HSE06 gives rhombohedral La₃YO₆ (space group R3̄, No. 148) a computed largest energy gap near the Fermi level of 5.383 eV and a computed electronic gap between occupied and empty levels of 5.383 eV.

DSH gives Se substituting for O (3-fold site) in Bi12SnO20 (space group I23) (1 in 20) a computed largest energy gap near the Fermi level of 3.430 eV and a computed electronic gap between occupied and empty levels of 3.430 eV. Experimentally, undoped Bi12SnO20 (I23) has a band gap of 2.86 eV (powder, 295 K, diffuse reflectance).

r2SCAN gives rhombohedral BiFeO₃ a computed largest energy gap near the Fermi level of 1.829 eV and a computed electronic gap between occupied and empty levels of 1.829 eV.

HISS gives S_O in tetragonal Ba₂IrO₄ (space group P4/mmm, No. 123) (sublattice concentration 1/16) (remark: not the ground state) a computed largest energy gap near the Fermi level of 2.318 eV, a computed electronic gap between occupied and empty levels of 2.318 eV, a net spin magnetic moment per cell of 12 μ_B and a maximum local spin moment of 1.492 μ_B. As measured, Ba2IrO4 (I4/mmm) has a band gap of 0.11 eV (film, 295 K, optical absorption edge).

HSE06 predicts that H_O in orthorhombic GeO (space group Pca2₁, No. 29) (sublattice concentration 1/16) (remark: doubtful) has a computed largest energy gap near the Fermi level of 1.032 eV.

HSE06 gives Va_O× in rhombohedral AgNO₃ (space group R3̄c, No. 167) (30-atom simulation cell) a computed largest energy gap near the Fermi level of 3.659 eV and a computed electronic gap between occupied and empty levels of 3.659 eV.

optB88-vdW predicts that tetragonal KNbO₃ has a computed largest energy gap near the Fermi level of 1.629 eV and a computed electronic gap between occupied and empty levels of 1.629 eV.

DD-r2SCANH predicts that I_Br (site 1 of 2) in rhombohedral CsYIn₂Br₆ (space group R3, No. 146) (sublattice concentration 1/18) has a computed largest energy gap near the Fermi level of 4.507 eV and a computed electronic gap between occupied and empty levels of 4.507 eV.

LAK gives S_Se× in triclinic K₂PbSSe (space group P1̄, No. 2) (30-atom simulation cell) a computed largest energy gap near the Fermi level of 1.593 eV and a computed electronic gap between occupied and empty levels of 1.593 eV.

HSE06 gives Mg_Zn (site 2 of 3) in monoclinic CdZn₃O₄ (space group Pm, No. 6) (sublattice concentration 1/12) a computed largest energy gap near the Fermi level of 2.047 eV and a computed electronic gap between occupied and empty levels of 2.047 eV. In the lab, CdZn3O4 (alloy, P63mc) shows a band gap of 2.46 eV (film, near-band-edge luminescence).

r2SCAN gives Pb_In (site 2 of 3) in tetragonal Sc₅In₃N₈ (space group P4mm, No. 99) (8.33% Pb doping) a computed largest energy gap near the Fermi level of 0.646 eV and a computed electronic gap between occupied and empty levels of 0.000 eV.

GW (G0W0 from r2SCAN) gives monoclinic Zn₃Mo₂O₉ (space group P2₁/m, No. 11) a computed largest energy gap near the Fermi level of 5.558 eV and a computed electronic gap between occupied and empty levels of 5.558 eV.

HSE06 gives P_S (site 2 of 2) in tetragonal Cd₅OS₄ (space group I4̄m2, No. 119) (sublattice concentration 1/12) a computed largest energy gap near the Fermi level of 0.854 eV, a computed electronic gap between occupied and empty levels of 0.854 eV, a net spin magnetic moment per cell of 1 μ_B and a maximum local spin moment of 0.444 μ_B.

HSE06 predicts that a neutral Ga-on-In antisite (site 3 of 3) in In3Ga5As8 (space group Pm) (32-atom cell) has a computed largest energy gap near the Fermi level of 0.700 eV and a computed electronic gap between occupied and empty levels of 0.700 eV.

TASK gives Zr_Sb (3-fold site) in orthorhombic Sb₂S₃ (sublattice concentration 1/16) a computed largest energy gap near the Fermi level of 1.573 eV and a computed electronic gap between occupied and empty levels of 0.000 eV. Experimentally, undoped Sb2S3 (orthorhombic, Pnma) has a band gap of 1.72 eV (298 K, direct).

DD-r2SCANH predicts that Hf substituting for Zn in chalcopyrite ZnSiP2 (space group I-42d) (1 in 8) (remark: doubtful: a hybrid seldom loses a moment, so this one has probably kept a false state from its start) has a computed largest energy gap near the Fermi level of 1.398 eV, a computed electronic gap between occupied and empty levels of 0.000 eV, a net spin magnetic moment per cell of 0.000 μ_B and a maximum local spin moment of 0.000 μ_B. In experiments on undoped ZnSiP2 (chalcopyrite, I-42d), the band gap is 2.07 eV (pseudodirect).

HSE06 gives Al_B (site 2 of 2) in monoclinic Ca₄LuB₃O₁₀ (space group Cm, No. 8) (sublattice concentration 1/6) a computed largest energy gap near the Fermi level of 5.815 eV and a computed electronic gap between occupied and empty levels of 5.815 eV.

DD-r2SCANH gives Ba_Ca in cubic CaSiO₃ perovskite (sublattice concentration 1/8) a computed largest energy gap near the Fermi level of 7.156 eV and a computed electronic gap between occupied and empty levels of 7.156 eV.

HSE06 gives As_Po in cubic Ba₂CdPoO₆ (space group Fm3̄m, No. 225) (sublattice concentration 1/4) a computed largest energy gap near the Fermi level of 1.270 eV, a computed electronic gap between occupied and empty levels of 0.752 eV, a net spin magnetic moment per cell of 1 μ_B and a maximum local spin moment of 0.155 μ_B.

HSE06 predicts that Va_In× in tetragonal LiCuIn₂Se₄ (space group I4̄2m, No. 121) (32-atom simulation cell) has a computed largest energy gap near the Fermi level of 0.696 eV, a computed electronic gap between occupied and empty levels of 0.253 eV, a net spin magnetic moment per cell of 3 μ_B and a maximum local spin moment of 0.292 μ_B. Experimentally, undoped LiCuIn2Se4 (alloy, I-42d) has a band gap of 1.5 eV.

r2SCAN gives α-TeO₂ (space group P4₁2₁2, No. 92) a computed largest energy gap near the Fermi level of 3.430 eV and a computed electronic gap between occupied and empty levels of 3.430 eV. In experiments on TeO2 (P41212), the optical gap is 3.75 eV (α).

WC predicts that delafossite ScCuO₂ (space group R3̄m, No. 166) has a computed largest energy gap near the Fermi level of 2.199 eV and a computed electronic gap between occupied and empty levels of 2.199 eV. Measurements on it find an optical gap of 3.88 eV (3-layer polytype, powder, UV-vis absorption spectra).

HSE06 predicts that Se_O (site 1 of 2) in orthorhombic SiO₂ (space group Ibam, No. 72) (4.17% Se doping) has a computed largest energy gap near the Fermi level of 5.438 eV and a computed electronic gap between occupied and empty levels of 5.438 eV. In experiments on undoped SiO2 (amorphous, fused silica), the band gap is 9.0 eV (298 K).

PBE0-1/3 gives rhombohedral MgCd₃S₂Se₂ (space group R3m, No. 160) a computed largest energy gap near the Fermi level of 3.037 eV and a computed electronic gap between occupied and empty levels of 3.037 eV.